Within r²SCAN, Au5SnSb (space group P4/mmm) is found to have an E_form of 0.05 eV per atom.

Within r²SCAN, Co2Rh3Al3 (space group P4/mmm) is found to have an E_form of -0.66 eV per atom.

Within rMS-RPBEl, PbAs₂O₆ (space group P-31m) (remark: doubtful: it includes the strain energy of another functional's geometry) is found to have an E_form of -1.11 eV per atom.

LaAlGeN₂O₂ (space group P3m1) was studied in GGA-PBEsol, where its E_form equals -1.23 eV per atom.

C₄₂F₂₈ (space group P-1) was studied in SevenNet-0+D3(BJ) (machine-learned potential) (remark: doubtful: it relaxed to a cell whose proportions differ from the given one's by over 8%), where its E_form equals -0.64 eV per atom.

Within DFT-LDA, Sc₂RuCu (space group Fm-3m) (remark: doubtful: it includes the strain energy of another functional's geometry) is found to have an E_form of -0.44 eV per atom.

Ag₄CuIn (space group F-43m) was studied in r²SCAN, where its E_form equals 0.24 eV per atom.

NpNi₂Ge₂ (space group I4/mmm) was studied in DFT-LDA (remark: not the ground state), where its E_form equals -0.26 eV per atom.

Hf4ZrSe8Te2 (space group P3m1) was studied in PET-OMAD-S (machine-learned potential) (remark: doubtful: it includes the strain energy of another functional's geometry), where its E_form equals -1.22 eV per atom.

Within r²SCAN, SnPbC₂ (space group P3m1) (remark: doubtful: it includes the strain energy of another functional's geometry) is found to have an E_form of 1.14 eV per atom.

Within PET-OMAD-S (machine-learned potential), BaNa2GeSSe3 (space group P1) is found to have an E_form of -1.12 eV per atom.

CdHg2S3 (space group Cc) was studied in GGA-PBEsol, where its E_form equals -0.32 eV per atom.

Sn₂ZnS₃ (space group I4/mmm) was studied in r2SCAN+rVV10, where its E_form equals -0.55 eV per atom.

Within SOGGA11, Mn₂Ni₃ (space group R-3m) (remark: doubtful: it includes the strain energy of another functional's geometry) is found to have an E_form of 0.12 eV per atom.

Ba₂Cu₄Sn₂SeS₅Te₂ (space group P1) was studied in PET-OMat-S+D3(BJ) (machine-learned potential), where its E_form equals -0.70 eV per atom.

Within PBEsol+D3, Ba2BiSb3O8 (space group Cm) (remark: doubtful: it includes the strain energy of another functional's geometry) is found to have an E_form of -1.83 eV per atom.

SrV2MoO8 (space group C2/m) was studied in r²SCAN, where its E_form equals -2.64 eV per atom.

Within DFT-LDA, GeSnS₂Te₂ (space group P-3m1) is found to have an E_form of -0.13 eV per atom.

Zr₂Al₃ (space group Cmcm) was studied in DFT-LDA (remark: doubtful: it includes the strain energy of another functional's geometry), where its E_form equals -0.49 eV per atom. Experimentally, Zr2Al3 (orthorhombic Zr2Al3 type (oF40), Fdd2) has a formation enthalpy of -298 kJ/mol (298 K, solution calorimetry in liquid Al).

GaAl₄BSb₆ (space group P3m1) was studied in r²SCAN, where its E_form equals -0.06 eV per atom.

Co₄CuAl₅ (space group P4/mmm) was studied in HSE (remark: doubtful: it includes the strain energy of another functional's geometry), where its E_form equals -0.40 eV per atom.

Within PET-OMat-S (machine-learned potential), Sn₂MoSe₂Te₄ (space group P3m1) (remark: doubtful: it includes the strain energy of another functional's geometry) is found to have an E_form of -0.15 eV per atom.

Within HSE, Co₄ZnGaN₂ (space group P-6m2) is found to have an E_form of 0.24 eV per atom.

Co₃Ni₃Cu (space group Cm) was studied in MACE-MPA-0 (machine-learned potential), where its E_form equals 0.04 eV per atom.

YSb₂O₄Cl (space group P4/mmm) was studied in r²SCAN, where its E_form equals -2.26 eV per atom.

CaBeP₂Te₃Se₃ (space group P1) was studied in r2SCAN+D3(BJ), where its E_form equals -0.52 eV per atom.

Within GGA-PBEsol, Ca2CuF8 (space group C2/m) is found to have an E_form of -2.62 eV per atom.

Ge2AsP (space group Amm2) was studied in r²SCAN, where its E_form equals 0.09 eV per atom.

Ta₂Cu₂C (space group R-3m) was studied in r2SCAN+SOC, where its E_form equals -0.18 eV per atom.

Within RPA@r2SCAN, AlMo₃ (space group Immm) is found to have an E_form of -0.09 eV per atom.

Within SevenNet-0 (machine-learned potential), Ba₃SnO₄ (space group Amm2) is found to have an E_form of -2.28 eV per atom.

Within rev-vdW-DF2, ordered PtSe₁.₂Te₀.₈ (space group P-3m1) (remark: doubtful: it includes the strain energy of another functional's geometry) is found to have an E_form of -0.30 eV per atom.